{"formula": "Ca3LaSb3", "sg": "R3c", "xc": "r²SCAN+rVV10", "average volume per atom [Å³/atom]": 31.0}
{"formula": "HgGe2Bi2", "sg": "Pm", "xc": "r²SCAN+rVV10", "average volume per atom [Å³/atom]": 28.9}
{"formula": "Mo2SiO6", "sg": "P21", "xc": "r²SCAN", "formation energy [eV atom⁻¹]": -2.37}
{"formula": "CaCl2", "sg": "Pbca", "xc": "the relaxation of a second structure type (r²SCAN)", "change in DFT band gap on going to the rutile structure [eV]": -0.22, "volume difference of the rutile phase relative to the original structure [%]": 13.7}
{"formula": "rock-salt vanadium(III) nitride", "sg": "Fm-3m", "experimental value": "formation enthalpy = -217.3 kJ/mol (B1)", "xc": "r²SCAN", "formation energy [eV atom⁻¹]": -1.22}
{"formula": "FePt", "sg": "Imma", "xc": "r²SCAN with spin-orbit coupling, self-consistent", "magnetic anisotropy constant K (r²SCAN, self-consistent) [MJ/m³]": 6.77, "magnetocrystalline anisotropy energy (MAE) per magnetic atom from self-consistent r²SCAN calculations [meV]": 1.177}
{"formula": "MgZnTe2", "sg": "I-42d", "xc": "HSE", "computed E_g [eV]": 2.70}
{"formula": "Hf2TaC2N", "sg": "P4/nmm", "case": "start: r²SCAN", "xc": "G0W0@r²SCAN", "Z(E_F) from r2SCAN-based G0W0": 0.75, "G0W0 band narrowing at the Fermi level (r2SCAN starting point) [%]": -4, "occupied band width W_occ (G0W0 starting from r²SCAN) [eV]": 8.56}
{"formula": "Si3B22C4", "sg": "Cm", "xc": "r²SCAN", "ρ [g/cm^3]": 2.64, "energy relative to the most stable decomposition products [meV per atom]": 75, "cohesive energy E_c [eV atom⁻¹]": 6.26}
{"formula": "Ca2Fe2TaN5", "sg": "P-421m", "xc": "r²SCAN", "average volume per atom [Å³/atom]": 15.1}
{"formula": "Mn2Co4Si (11-20)", "sg": "R-3m", "xc": "r²SCAN", "WF [eV]": 4.51}
{"formula": "Cs8CrO5(N3)3F (130)", "sg": "C2", "case": "non-spin-polarized", "xc": "r²SCAN", "surface energy γ [J/m²]": 0.16}
{"formula": "Fe4Co3Ni (114)", "sg": "P2/m", "xc": "r²SCAN", "WF [eV]": 4.86}
{"formula": "Cr2Te3 (dichromium tritelluride)", "sg": "P63/mmc", "experimental value": "Cr2Te3 (P-31c): volume = 24.27 Å³/atom (diffraction)", "xc": "r²SCAN+rVV10", "average volume per atom [Å³/atom]": 25.2}
{"formula": "Ca4HfSi4O14·5H2O", "sg": "P1", "xc": "r²SCAN+rVV10", "ρ [g/cm^3]": 3.30, "energy relative to the most stable decomposition products [meV per atom]": 46, "cohesive energy E_c [eV atom⁻¹]": 5.39}
{"formula": "TiCrCuAl", "sg": "F-43m", "xc": "GGA-PBEsol", "magnetic moment [μB/atom]": 0.14}
{"formula": "Co3GaC", "sg": "Pm-3m", "xc": "r²SCAN+DMFT at 600 K with a fixed double counting, paramagnetic", "charge gap of the paramagnetic DMFT solution [eV]": 0.0, "largest instantaneous local magnetic moment along one axis from DMFT [μB]": 1.42, "largest dynamically screened local magnetic moment along a single axis in the paramagnetic phase (DMFT) [μB]": 0.21}
{"formula": "Sc3B4C", "sg": "Cm", "xc": "r²SCAN", "ρ [g/cm^3]": 3.69, "energy relative to the most stable decomposition products [meV per atom]": 48, "cohesive energy E_c [eV atom⁻¹]": 6.33, "density of states at the Fermi energy [per eV per atom]": 0.24}
{"formula": "Hf5Nb3", "sg": "Pmmn", "xc": "r²SCAN", "formation energy [eV atom⁻¹]": 0.02}
{"formula": "HfTa2Co9 (10-11)", "sg": "P-3m1", "xc": "r²SCAN", "WF [eV]": 4.38}
{"formula": "LiSrCuGeSe4 (211)", "sg": "I-4", "xc": "r²SCAN+rVV10", "surface energy γ [J/m²]": 0.56}
{"formula": "Sc3Co3Ge2As", "sg": "P-62m", "case": "double counting: fixed, kelvin: 600", "xc": "PBEsol+DMFT at 600 K with a fixed double counting, paramagnetic", "charge gap of the paramagnetic DMFT solution [eV]": 0.0, "mass enhancement m*/m from DFT+DMFT": 1.40, "linear specific-heat coefficient γ (DMFT, per f.u.) [mJ/(mol K²)]": 19.0, "largest dynamically screened local magnetic moment along a single axis in the paramagnetic phase (DMFT) [μB]": 0.30, "largest instantaneous local magnetic moment along one axis from DMFT [μB]": 1.45}
{"formula": "TaAs (tantalum monoarsenide)", "sg": "P-6m2", "xc": "r²SCAN+rVV10", "average volume per atom [Å³/atom]": 17.2}
{"formula": "FrFe2Cl7", "sg": "Aea2", "xc": "r²SCAN+U", "computed E_g [eV]": 2.80}